{"compound": "rhombohedral MgInAlO₄", "space_group": "R3m, no. 160", "system": "under uniaxial strain of +3% in the [0001] direction, other dimensions fixed", "method": "r²SCAN", "mean distance to the closest neighbouring atom [Å]": 1.967, "shortest Al–X distance (X in the first shell) [Å]": 1.890, "d_max from Al to its first coordination shell [Å]": 1.894}
{"compound": "tetragonal Sc₃Ir₂In", "space_group": "P4/mmm, no. 123", "method": "PBEsol", "lowest zone-centre optic mode frequency (negative when imaginary) [cm^-1]": 72.48, "phonon-limited in-plane resistivity ρab at 300 K [μΩ-cm]": 21.97, "c-axis resistivity due to electron-phonon scattering at 300 K [μΩ-cm]": 16.78, "EPC constant λ": 0.257}
{"compound": "rhombohedral ScSI", "space_group": "R3̄m, no. 166", "method": "PET-OMAD-S+D3(BJ) (machine-learned potential)", "compression modulus [GPa]": 36}
{"compound": "monoclinic Al₂In", "space_group": "C2/m, no. 12", "method": "r²SCAN", "E_form [eV/atom]": 0.2}
{"compound": "orthorhombic Mg₃ZnO₄", "space_group": "Cmmm, no. 65", "method": "PBE0-1/3", "calculated Eg^dir [eV]": 6.941}
{"compound": "rhombohedral BeZn₄SeTe₄", "space_group": "R3m, no. 160", "method": "r²SCAN", "average volume per atom [Å3/atom]": 26}
{"compound": "rhombohedral Na₂PbHgCl₆", "space_group": "R3, no. 146", "method": "r²SCAN", "length of lattice vector a [Å]": 7.023, "c [Å]": 18.93, "crystal density [g/cm^3]": 4.105, "mean distance to the closest neighbouring atom [Å]": 2.715, "shortest Pb–X distance (X in the first shell) [Å]": 2.833, "d_max from Pb to its first coordination shell [Å]": 2.968}
{"compound": "CuAlTe2", "space_group": "Pm", "system": "at 1.5 GPa", "method": "PET-OMAD-S+D3(BJ) (machine-learned potential)", "remark": "doubtful", "lowest zone-centre optic mode frequency (negative when imaginary) [cm^-1]": 34.64}
{"compound": "Hf2Pb2CGe3", "space_group": "Pmm2", "method": "HSE06", "D(E) averaged from about 0.2 eV below to about 0.2 eV above EF [states/eV per atom]": 0.407}
{"compound": "hexagonal WV₄C₅", "space_group": "P6̄m2, no. 187", "method": "r²SCAN", "E_form [eV/atom]": -0.2}
{"compound": "w-BN", "space_group": "P6₃mc, no. 186", "system": "uniaxial [112̄0] strain of -4.5%", "method": "r²SCAN", "strain-induced change in total energy [meV per atom]": 39.84, "stress along the uniaxial loading direction (positive for tension) [GPa]": -49.37}
{"compound": "TaTe2H", "space_group": "R3m", "method": "rev-vdW-DF2", "remark": "without LO-TO splitting", "maximum zone-center phonon frequency (no LO-TO splitting) [cm^-1]": 929}
{"compound": "trigonal Hf₂Ti₂CN₃", "space_group": "P3̄m1, no. 164", "method": "r²SCAN", "phonon-limited in-plane resistivity ρab at 300 K [μΩ-cm]": 44.90, "c-axis resistivity due to electron-phonon scattering at 300 K [μΩ-cm]": 17.05, "EPC constant λ": 0.521, "conduction-electron mean free path at 300 K [nm]": 5.179}
{"compound": "GaNbO4", "space_group": "F-43m", "method": "SevenNet-0 (machine-learned potential)", "compression modulus [GPa]": 81}
{"compound": "K2PtCl6-type Rb₂WCl₆", "experimental value": "volume 27.42 Å³/atom (293 K, diffraction)", "method": "r2SCAN+SOC", "average volume per atom [Å3/atom]": 28}
{"compound": "Ir2NiGa", "space_group": "P4/mmm", "method": "OFR2", "E_form [eV/atom]": -0.2}
{"compound": "tetragonal HfAg₅", "space_group": "P4/mmm, no. 123", "method": "PET-OMAD-S (machine-learned potential)", "average volume per atom [Å3/atom]": 17}
{"compound": "Al2Nb4MoW5", "space_group": "Cm", "method": "LDA", "remark": "doubtful: it includes the strain energy of another functional's geometry", "mixing energy relative to AlNb₂Mo₃ and AlNb₂W₃ in the Cmmm structure [meV per atom]": 4.866}
{"compound": "Fr2Au2SeS", "space_group": "Amm2", "method": "r²SCAN", "average volume per atom [Å3/atom]": 37}
{"compound": "rhombohedral MgCd₂ZnS₄", "space_group": "R3m, no. 160", "method": "HSE06", "remark": "without LO-TO splitting", "maximum zone-center phonon frequency (no LO-TO splitting) [cm^-1]": 376}
{"compound": "tetragonal Hf₃AgCu₂", "space_group": "P4/mmm, no. 123", "method": "r²SCAN", "(ρλ)_c [10⁻¹⁶ Ω m²]": 22.87}
{"compound": "tetragonal Cu₂AlBS₄", "space_group": "I4̄, no. 82", "method": "HISS", "calculated energy band gap [eV]": 3.5}
{"compound": "triclinic Zn₄Sn₃GeN₈", "space_group": "P1, no. 1", "system": "pressurized to 15 GPa", "method": "HSE12s", "calculated energy band gap [eV]": 2.4}
{"compound": "Ba2GaSbO6", "space_group": "Fm-3m", "method": "r²SCAN", "lowest zone-centre optic mode frequency (negative when imaginary) [cm^-1]": 134.5, "signed birefringence (nε − nω)": 0.000}
{"compound": "monoclinic SrBi₂O₄", "space_group": "C2/m, no. 12", "system": "+1.5% biaxial strain parallel to (100)", "method": "PBE0+SOC", "calculated Eg^dir [eV]": 4.339}
{"compound": "tetragonal Al₅P₂As₂Sb", "space_group": "I4̄m2, no. 119", "method": "PET-OMAD-S (machine-learned potential)", "remark": "without LO-TO splitting", "maximum zone-center phonon frequency (no LO-TO splitting) [cm^-1]": 429}
{"compound": "MgHfIrAl", "space_group": "F-43m", "method": "HSE06", "VRH shear modulus G [GPa]": 59.13, "Hill Young's modulus EH [GPa]": 156.2, "elastic stiffness coefficient c11 [GPa]": 173.5, "elastic stiffness coefficient c12 [GPa]": 131.4, "elastic stiffness coefficient c44 [GPa]": 114.4, "Poisson's ratio from the Hill-averaged bulk and shear moduli": 0.321}
{"compound": "orthorhombic Bi₂Te₂Se", "space_group": "Immm, no. 71", "experimental value": "Bi2Te2Se (kawazulite, rhombohedral tetradymite-type, R-3m): band gap 0.3 eV (single crystal, 295 K, infrared reflectance with Kramers-Kronig analysis)", "method": "TASK", "calculated Eg^dir [eV]": 0.696}
{"compound": "In2BaCl2Br2", "space_group": "C2/m", "method": "HSE06", "calculated energy band gap [eV]": 3.1}
{"compound": "hexagonal TiTaInC", "space_group": "P6̄m2, no. 187", "method": "BLYP", "D(E) averaged from about 0.2 eV below to about 0.2 eV above EF [states/eV per atom]": 0.401}
{"compound": "tetragonal MgGa₂GeN₄", "space_group": "I4̄2m, no. 121", "method": "PET-OMAD-S (machine-learned potential)", "average volume per atom [Å3/atom]": 12}
{"compound": "tetragonal Sc₂Pd₂PBiO₂", "space_group": "P4mm, no. 99", "method": "r2SCAN+D3(BJ)-ATM", "average volume per atom [Å3/atom]": 17}